Simulation summary

The (101) face of strontium cobalt arsenide SrCo2As2 [I4/mmm, #139] (11.3 Å slab) was studied in PBE, where its DOS within ~0.2 eV of E_F equals 0.764 states/eV per atom and its largest atomic spin magnetic moment equals 0.000 Bohr magnetons.
Within r²SCAN, a neutral Mg-on-Sn antisite in MgSnN2 [R3m] (28-atom cell, from the pure elements) is found to have an E_f of 0.23 eV.
Within PBE, WMo3 [Cmmm] is found to have a DOS within ~0.4 eV of E_F of 0.621 states/eV per atom.
vacancy-ordered double perovskite Rb2TiCl6 [Fm-3m] was studied in r²SCAN, where its volume per atom equals 27.6 Å³ per atom. Experiment gives it a volume of 27.13 Å³/atom (diffraction).
Na3LiSb2Nb2O12 [R3, #146] was studied in PBEsol (remark: doubtful: it includes the strain energy of another functional's geometry), where its E_mix (ref. Li2SbNbO6 and Na2SbNbO6, both R3) equals 14.51 meV per atom.
The (010) surface of Zr3TiN2 [Amm2] (11.5 Å film) was studied in PBE, where its average nearest-neighbor distance equals 2.177 angstrom, its z_max − z_min of the slab's atomic positions equals 10.50 angstrom and its smallest interatomic separation equals 2.095 angstrom.
an intermetallic NbW(010) slab [Cmmm, #65] (9.0 Å slab) was studied in PBEsol, where its DOS within ~0.2 eV of E_F equals 0.857 states/eV per atom.
Within LDA, In8O11N [P1, #1] (close dopant pair) is found to have a net spin magnetization integrated over the cell of 2 Bohr magnetons and a largest atomic spin magnetic moment of 0.637 Bohr magnetons.
Se-site Te (next to 2 Mo and 1 W) in niobium tungsten molybdenum selenide NbW2MoSe8 [Pmm2, #25] (1/16 substitution) was studied in PBE (remark: doubtful), where its DOS within ~0.4 eV of E_F equals 0.275 states/eV per atom.
the hafnium tungsten titanium oxide HfWTi2O8 [Cmm2, #35] was studied in r²SCAN, where its DOS within ~0.4 eV of E_F equals 0.272 states/eV per atom, its spin polarisation near the Fermi level equals 71.15 % and its largest atomic spin magnetic moment equals 0.954 Bohr magnetons.
Within LDA, intermetallic SrHfBi6 [P4/mmm, #123] is found to have a DOS within ~0.4 eV of E_F of 0.585 states/eV per atom.
Sc3InGa2N6 [C2/m] was studied in r²SCAN, where its one-third of the trace of the high-frequency dielectric tensor equals 8.067 and its n_avg (long-wavelength limit, mean over directions) equals 2.840.
Within PBE, an ordered PdTe0.5Se1.5(100) slab [P2_1, #4] (18.2 Å slab) is found to have a calculated E_g (direct) of 0.524 eV.
The (100) surface of IrPtSi2 [Pmn21] (5.3 Å film) was studied in PBE, where its WF equals 4.93 eV.
Al substituting for Zn (next to 1 Se and 3 Te) in CdZnSeTe [Cm] (8.33% Al) was studied in r²SCAN, where its unit-cell parameter a equals 22.58 angstrom, its length of lattice vector b equals 4.339 angstrom, its unit-cell edge length c equals 7.512 angstrom, its ⟨d⟩ from the doped site to its 4 NNs equals 2.587 angstrom and its change in average atomic volume equals 0.876 %.
Within PBEsol, a lanthanum yttriate(11-20) slab [P3m1, #156] (5.7 Å slab) is found to have an ionization energy of 3.89 eV.
Within PBEsol, a wurtzite aluminum monophosphide(10-10) slab [P6_3mc, #186] (6.7 Å slab) is found to have an average nearest-neighbor distance of 2.305 angstrom, a z_max − z_min of the slab's atomic positions of 4.881 angstrom and a smallest interatomic separation of 2.265 angstrom.
Within WC, a sheet of TaPtS4 is found to have a WF of 5.20 eV.
intermetallic ScZn3 [P6_3/mmc, #194] was studied in PBEsol, where its unit-cell parameter a equals 5.786 angstrom, its unit-cell edge length c equals 4.301 angstrom, its mass density equals 6.421 g/cc, its average nearest-neighbor distance equals 2.699 angstrom and its smallest interatomic separation equals 2.674 angstrom.
Li4CaN2 [I41/amd] was studied in PBEsol, where its enthalpy of formation equals -0.56 eV atom⁻¹.
Within r²SCAN, the (11-20) surface of KCrS2 [R-3m] (7.2 Å film) is found to have an ionization energy of 3.76 eV.
A neutral H interstitial in FeNbS4 [P-6m2] (24-atom cell) was studied in rVV10, where its DOS within ~0.4 eV of E_F equals 0.657 states/eV per atom, its spin polarisation near the Fermi level equals -15.32 % and its largest atomic spin magnetic moment equals 1.732 Bohr magnetons.
The (110) surface of SbVSe4 [Imma] (7.7 Å film) was studied in PBE (remark: doubtful), where its DOS within ~0.2 eV of E_F equals 0.390 states/eV per atom.
Within PBEsol, a neutral Nb vacancy in columbium carbide [I4/mmm, #139] (32-atom supercell at -0.8% (001) epitaxial strain) is found to have a mean outward NN displacement Δr around the defect of 0.005 angstrom and a maximum host-atom displacement of 0.057 angstrom.
full-Heusler Co2ZrGa [Fm-3m, #225] was studied in r²SCAN, where its unit-cell parameter a equals 6.025 angstrom.
Within PBEsol, an elemental iron(001) slab [Fm-3m, #225] (6.8 Å slab) (remark: doubtful) is found to have a WF of 5.04 eV. Experiment gives Fe (Im-3m) a work function of 4.67 eV ((001) face).
The (11-20) face of gallium aluminum phosphide Ga2AlP3 [P3m1, #156] (7.7 Å slab) was studied in LDA, where its ionization energy equals 5.65 eV.
ordered Mg0.5Zn0.5Te [P3m1, #156] was studied in PBEsol, where its unit-cell parameter a equals 4.400 angstrom, its unit-cell edge length c equals 7.303 angstrom, its mass density equals 4.677 g/cc, its average nearest-neighbor distance equals 2.672 angstrom and its Te–neighbour distance averaged over the 4 closest atoms equals 2.711 angstrom.
an ordered Ga0.5Al0.5(100) slab [Aem2, #39] (9.1 Å slab) was studied in LDA, where its WF equals 4.21 eV.
beta-beryllium monoxide was studied in HSE06, where its calculated width of the largest electronic gap close to E_F equals 9.096 eV and its calculated E_gap (HOMO-LUMO) equals 9.096 eV. Experiment gives BeO (adamantine) a band gap of 10.5 eV (300 K).
Within PBEsol, ordered Cd0.5Zn0.5O [P3m1, #156] is found to have a volume per atom of 13.9 Å³ per atom.
Sr4Hf2ZrTiO12 [P4/m, #83] was studied in PBEsol, where its mass density equals 6.579 g/cc, its average nearest-neighbor distance equals 2.131 angstrom, its unit-cell parameter a equals 5.661 angstrom, its unit-cell edge length c equals 8.178 angstrom, its Ti–neighbour distance averaged over the 6 closest atoms equals 1.976 angstrom and its Zr–neighbour distance averaged over the 6 closest atoms equals 2.076 angstrom.